{"formula": "VW3S3Se5", "sg": "P3m1", "xc": "TASK", "net magnetization [μB/atom]": 0.08}
{"formula": "Nb3VS8 (niobium vanadium sulfide)", "sg": "P-6m2", "xc": "r²SCAN+rVV10", "net magnetization [μB/atom]": 0.28}
{"formula": "Fe4Co8In3Ga", "sg": "Pm-3m", "xc": "DFT (PBEsol)", "net magnetization [μB/atom]": 1.27}
{"formula": "vanadyl molybdate", "sg": "P4/n", "xc": "DFT-LDA", "net magnetization [μB/atom]": 0.09}
{"formula": "In2MnZnF6 (indium manganese zinc fluoride)", "sg": "Fm-3m", "case": "uniaxial strain ∥ [110]: -2%", "xc": "HSE06 hybrid DFT", "net magnetization [μB/atom]": 0.50}
{"formula": "CsKRhF6 (cesium potassium rhodium fluoride)", "sg": "P3m1", "case": "+1.5% shear deformation between [0001] and [1-100]", "xc": "HSE06 hybrid DFT", "net magnetization [μB/atom]": 0.11}
{"formula": "CuP2CrSe6", "sg": "C2", "xc": "DFT-LDA", "net magnetization [μB/atom]": 0.30}
{"formula": "HfTi2Cr2N5 (hafnium titanium chromium nitride)", "sg": "R3m", "case": "R3m configuration, 20% heteroatomic pairs", "xc": "DFT (PBEsol)", "net magnetization [μB/atom]": 0.48}
{"formula": "gamma-nickel", "case": "under biaxial strain of +0.5% in the (110) plane", "observed": "unstrained Ni (Fm-3m): saturation moment per atom = 0.6 μB (bulk value)", "xc": "OFR2", "net magnetization [μB/atom]": 0.67}
{"formula": "intermetallic MoCu3Co2", "sg": "P-6m2", "xc": "HLE17", "net magnetization [μB/atom]": 0.55}
{"formula": "intermetallic Nb2FeIr", "sg": "P4/mmm", "case": "cell parameters taken from Hf2FeIr", "xc": "DFT-LDA", "net magnetization [μB/atom]": 0.48}
{"formula": "V2TiReS8 (vanadium titanium rhenium sulfide)", "sg": "Pmm2", "case": "Pmm2 configuration, 0% heteroatomic pairs", "xc": "r2SCAN meta-GGA", "net magnetization [μB/atom]": 0.17}
{"formula": "FeGaO3", "sg": "P63/mmc", "case": "spins up-down-up-down", "observed": "FeGaO3 (orthorhombic Pc2_1n, Pna21): saturation moment per atom = 0.09 μB (ceramic, 5 K, vibrating sample magnetometry)", "xc": "LDA+U", "net magnetization [μB/atom]": 0.00}
{"formula": "BaMn2PSb", "sg": "I4mm", "case": "spins alternating (110) planes", "xc": "r2SCAN meta-GGA", "net magnetization [μB/atom]": 0.03}
{"formula": "CrTi2HfC2N2", "sg": "Cm", "case": "Cm order with 58% unlike pairs", "xc": "r2SCAN meta-GGA", "net magnetization [μB/atom]": 0.30}
{"formula": "intermetallic IrMn", "sg": "P4/mmm", "case": "+3.6% shear deformation between [110] and [001]", "xc": "HSE06 hybrid DFT", "net magnetization [μB/atom]": 0.19}